We ran PW91 on NiTeSe (space group P3m1) and found that its N(E) within ~0.2 eV of EF is 0.485 states/eV per atom and its Fermi-surface average of vF is 5.197 10⁵ m/s.
Measurements on SrTiO3 (Pm-3m) find a band gap of 3.2 eV (cubic perovskite). We ran GW (G₀W₀@PBE) on cubic SrTiO3 (space group Pm-3m) and found that its calculated bandgap energy is 3.37 eV.
We ran PBE+rVV10L on phosphorus pentaselenide (space group Fdd2) (+2.4% biaxial strain in the (100) plane) and found that its harmonic mean of the directional hole effective masses is 0.718 m0.
We ran HSE06@PBE on CaZrO2I2 (space group P4mm) (at 2 GPa) and found that its calculated direct gap Eg,dir is 3.487 eV.
When Zr2CN (space group P4/mmm) (-3% uniaxial strain along [001]) is calculated with r²SCAN, the average volume per atom is 12.3 A^3/atom.
Experiment gives GeS2 (I-42d) a volume of 22.88 Å³/atom (diffraction). We ran PBEsol on germanium disulfide (space group P42/mnm) and found that its average volume per atom is 19.5 A^3/atom.
When InGaSe2 (space group R3m) is calculated with PET-MAD-S 1.6+D3(BJ) (machine-learned potential), the ΔHf is -0.65 eV/atom.
When Ga4SbAs3 (space group P-43m) is calculated with PBEsol, the ΔHf is -0.24 eV/atom.
We ran PBE0@PBE on Sr2HfZrO6 (space group P4/mmm) and found that its calculated direct gap Eg,dir is 6.393 eV.
We ran PBEsol on B2 MgTl (space group Pm-3m) (-0.75% biaxial strain in the (001) plane) and found that its D_calc is 8.085 g/cm³, its mean nearest-neighbor separation is 3.125 angstrom, its shortest bond length from Mg to its first coordination sphere is 3.125 angstrom, its distance from magnesium to the furthest atom in its first coordination sphere is 3.125 angstrom and its strain along the (001) plane normal is 0.828 %.
When HfNbTi2O8 (space group Cmmm) is calculated with CHGNet 0.3.0 (machine-learned potential), the lowest Γ-point phonon frequency excluding acoustic modes (imaginary reported as negative) is 55.23 1/cm.
When NaLiH2 (space group P4/mmm) (+1% biaxial strain in the (001) plane) is calculated with PET-OMAD-S+D3(BJ) (machine-learned potential), the average volume per atom is 10.4 A^3/atom.
When SrCaTi2O6 (space group Cmcm) (+2% biaxial strain in the (001) plane) is calculated with PBE, the strain energy per atom is 8.857 meV/atom and the average in-plane normal stress (+ tensile, − compressive) is 6.126 GPa.
We ran HSE06@PBE on SbPN2Cl4 (space group Cm) (on the lattice of BiPN2Cl4) and found that its calculated bandgap energy is 3.81 eV.
In experiments on Na3AgS2 (Ibam), a = 6.38, b = 12.581, c = 6.896 Å (diffraction, on the paper's own axes). When Na3AgS2 (space group Ibam) (+1% biaxial strain in the (001) plane) is calculated with PBEsol, the unit-cell edge length a is 6.420 angstrom, the b-axis length is 12.56 angstrom, the c-axis length is 6.836 angstrom, the D_calc is 2.903 g/cm³, the mean nearest-neighbor separation is 2.563 angstrom and the shortest bond length from S to its first coordination sphere is 2.364 angstrom.
We ran PBEsol on an isolated sheet of GeSb2SeTe3 and found that its calculated direct gap Eg,dir is 0.763 eV.
When dibarium nitride (space group R-3m) is calculated with r2SCAN+rVV10, the N(E) within ~0.2 eV of EF is 0.531 states/eV per atom and the Fermi-surface average of vF is 3.108 10⁵ m/s.
Experimentally, unstrained Ti (P63/mmc) has a volume of 17.66 Å³/atom (diffraction). We ran PET-MAD-S 1.6 (machine-learned potential) on hcp titanium (+0.8% biaxial strain in the (0001) plane) and found that its average volume per atom is 17.6 A^3/atom.
We ran HSE06 on CsAlSiO4 (space group C2) and found that its calculated bandgap energy is 6.38 eV.
We ran LDA on Pb7S4Se3 (space group R3m) and found that its energy relative to the R-3m ordering with 29% unlike pairs is 0.017 meV/atom.
We ran GW (G₀W₀@PBE) on TiGeO4 (space group Pmmm) (+2% uniaxial strain along [100]) and found that its calculated direct gap Eg,dir is 2.654 eV.
In the lab, CdTe (F-43m) shows a volume of 34.01 Å³/atom (diffraction). When wurtzite cadmium telluride (space group P63mc) is calculated with PBE+SOC, the average volume per atom is 36.3 A^3/atom.
When Ba2HfMnO6 (space group P4/mmm) is calculated with SevenNet-l3i5 (machine-learned potential) (remark: not the ground state; without LO-TO splitting), the highest Γ-point phonon frequency is 667 1/cm.
When Ni4AgZn5 (space group P4/mmm) (-0.75% uniaxial strain along [110]) is calculated with PBE, the unit-cell edge length a is 2.731 angstrom, the c-axis length is 17.23 angstrom, the D_calc is 8.651 g/cm³, the mean nearest-neighbor separation is 2.535 angstrom, the shortest bond length from Ag to its first coordination sphere is 2.731 angstrom and the distance from silver to the furthest atom in its first coordination sphere is 2.876 angstrom.